DFT results

* In₅P₃S₃ (space group Pmm2): r²SCAN+rVV10 shear elastic modulus 18 GPa, Young's modulus 46 GPa
* Ca₂FePtO₆ (space group P2₁/c): r²SCAN+U shear elastic modulus 75 GPa, Young's modulus 196 GPa
* Y₈InS₄ (space group I4/m): DFT-r2SCAN shear elastic modulus 39 GPa, Young's modulus 99 GPa
* CdIn2SnAs4 (space group I-42m): DFT-r2SCAN shear elastic modulus 27 GPa, Young's modulus 70 GPa
* CaSnO3 (space group R-3): DFT-r2SCAN shear elastic modulus 61 GPa, Young's modulus 160 GPa; vs lab value: CaSnO3 (Pnma): shear modulus = 88 GPa (powder, ultrasonic interferometry)
* Ga3O3N (space group R-3m): r²SCAN+rVV10 shear elastic modulus 110 GPa, Young's modulus 283 GPa
* ThTi₂O₆ (space group C2/m): r²SCAN+rVV10 shear elastic modulus 70 GPa, Young's modulus 183 GPa
* Ti₂NbSn (space group Cmcm): DFT-PBEsol shear elastic modulus 61 GPa, Young's modulus 159 GPa
* CaIn₂P₂ (space group P6₃/mmc): r²SCAN+rVV10 shear elastic modulus 40 GPa, Young's modulus 99 GPa
* Janus SnSeS (space group P3m1): r²SCAN+rVV10 shear elastic modulus 21 GPa, Young's modulus 53 GPa
* LaAu₃In₄ (space group P4/mmm): r²SCAN+rVV10 shear elastic modulus 25 GPa, Young's modulus 69 GPa
* Ti₂NbSb (space group P4/mmm): DFT-r2SCAN shear elastic modulus 73 GPa, Young's modulus 185 GPa